Computed values

We ran hybrid DFT (HSE06) on orthorhombic CoHoO3 (remark: 4f levels left out) and found that its calculated E_g^dir is 3.21 eV.
When Na2B2Se7 (C2/c) is calculated with DFT (r2SCAN), the calculated E_g^dir is 1.93 eV.
When C8H12N2S2Zn2 (Cmc21) is calculated with r2SCAN+rVV10, the calculated E_g^dir is 3.52 eV.
We ran r2SCAN+rVV10 on the K-Hg-Bi compound K4HgBi2 (R-3m) and found that its calculated E_g^dir is 0.77 eV and its calculated E_g (with SOC) is 0.35 eV.
We ran hybrid DFT (HSE06) on CaZn3O4 (Cm) and found that its calculated E_g^dir is 3.03 eV and its calculated E_g (with SOC) is 3.01 eV.
We ran hybrid DFT (HSE06) on Rb3La2YSe6 (rubidium lanthanum yttrium selenide) (C2/m) and found that its calculated E_g^dir is 3.22 eV, its calculated E_g (with SOC) is 2.78 eV and its calculated minimum direct band gap with spin-orbit coupling is 3.19 eV.
We ran DFT (r2SCAN) on MgScInS4 (Imma) and found that its calculated E_g^dir is 1.13 eV.
When NiCoPuO6 (nickel cobalt plutonium oxide) (P-31c) is calculated with hybrid DFT (HSE06), the calculated E_g^dir is 2.17 eV.
We ran hybrid DFT (HSE06) on HgGa2I2 (R-3m) and found that its calculated E_g^dir is 1.78 eV, its calculated E_g (with SOC) is 0.37 eV and its calculated minimum direct band gap with spin-orbit coupling is 1.61 eV.
When YAg3Se3 (yttrium silver selenide) (P-31m) is calculated with hybrid DFT (HSE06), the calculated E_g^dir is 1.54 eV, the calculated E_g (with SOC) is 1.41 eV and the calculated minimum direct band gap with spin-orbit coupling is 1.41 eV.
We ran hybrid DFT (HSE06) on AlSO5H (C2/c) and found that its calculated E_g^dir is 8.24 eV and its calculated E_g (with SOC) is 8.11 eV.
We ran hybrid DFT (HSE06) on C28H22N8O6 (P-1) and found that its calculated E_g^dir is 4.01 eV and its calculated E_g (with SOC) is 3.98 eV.
When Mg4SiS6 (Cc) is calculated with hybrid DFT (HSE06), the calculated E_g^dir is 3.81 eV and the calculated E_g (with SOC) is 3.81 eV.
When LiAgNpO5 (C2/c) is calculated with hybrid DFT (HSE06), the calculated E_g^dir is 1.46 eV and the calculated E_g (with SOC) is 1.38 eV.
When C3H14F2N2O13S2U2 (P21) is calculated with hybrid DFT (HSE06), the calculated E_g^dir is 4.42 eV, the calculated E_g (with SOC) is 4.14 eV and the calculated minimum direct band gap with spin-orbit coupling is 4.16 eV.
We ran hybrid DFT (HSE06) on CsCe(SeO4)2 (P-3) and found that its calculated E_g^dir is 3.97 eV.
When K2Cu2USe4 (C2/m) is calculated with hybrid DFT (HSE06), the calculated E_g^dir is 1.69 eV.
We ran hybrid DFT (HSE06) on hanawaltite (Hg7O3Cl2) and found that its calculated E_g^dir is 1.79 eV, its calculated E_g (with SOC) is 1.81 eV and its calculated minimum direct band gap with spin-orbit coupling is 1.81 eV.
We ran hybrid DFT (HSE06) on CsRb2Bi2Br9 (cesium rubidium bismuth bromide) (P-3m1) and found that its calculated E_g^dir is 3.11 eV, its calculated E_g (with SOC) is 2.19 eV and its calculated minimum direct band gap with spin-orbit coupling is 2.37 eV.
When GdMnO3 (gadolinium manganese oxide) (Pnma) is calculated with hybrid DFT (HSE06), the calculated E_g^dir is 1.83 eV.
When Ti5Ba6S15F (C2221) is calculated with hybrid DFT (HSE06), the calculated E_g^dir is 1.08 eV.
We ran hybrid DFT (HSE06) on Fr2NaNdBr6 (Fm-3m) (remark: 4f levels left out) and found that its calculated E_g^dir is 5.31 eV, its calculated E_g (with SOC) is 5.16 eV and its calculated minimum direct band gap with spin-orbit coupling is 5.16 eV.
When C5H9NO3S (P-1) is calculated with hybrid DFT (HSE06), the calculated E_g^dir is 3.88 eV and the calculated E_g (with SOC) is 3.76 eV.
We ran hybrid DFT (HSE06) on ordered Cs0.5Rb0.5VO3 (C2/c) and found that its calculated E_g^dir is 4.59 eV and its calculated E_g (with SOC) is 4.51 eV.
We ran hybrid DFT (HSE06) on SrMnZrN3 (strontium manganese zirconium nitride) (P21/m) and found that its calculated E_g^dir is 1.29 eV.
When C6H6Cl2KNO3S (P21/c) is calculated with hybrid DFT (HSE06), the calculated E_g^dir is 4.49 eV and the calculated E_g (with SOC) is 4.40 eV.
When CsH2SI (Pmma) is calculated with hybrid DFT (HSE06), the calculated E_g^dir is 4.72 eV, the calculated E_g (with SOC) is 4.50 eV and the calculated minimum direct band gap with spin-orbit coupling is 4.50 eV.
We ran GW (G0W0@r2SCAN) on SrZnO2 (strontium zinc oxide) (Pnma) and found that its calculated E_g^dir is 4.41 eV, its renormalisation factor Z at the valence-band maximum is 0.77, its Z factor at the conduction band edge is 0.83, its calculated E_g (with SOC) is 4.41 eV and its calculated minimum direct band gap with spin-orbit coupling is 4.41 eV. Experiment gives SrZnO2 (Pnma) a band gap of 3.95 eV (nanostructure, optical absorption edge).
We ran hybrid DFT (HSE06) on LuO4N (Aem2) and found that its calculated E_g^dir is 4.62 eV and its calculated E_g (with SOC) is 4.42 eV.
When K2LiGaF6 (potassium lithium gallium fluoride) (Fm-3m) is calculated with hybrid DFT (HSE06), the calculated E_g^dir is 9.03 eV and the calculated E_g (with SOC) is 9.02 eV.
We ran hybrid DFT (HSE06) on C14H14N2O4 (P-1) and found that its calculated E_g^dir is 4.31 eV and its calculated E_g (with SOC) is 4.30 eV.
We ran r2SCAN+rVV10 on BaTaNbS6 (barium tantalum niobium sulfide) (P3) and found that its calculated E_g^dir is 1.48 eV and its calculated E_g (with SOC) is 1.22 eV.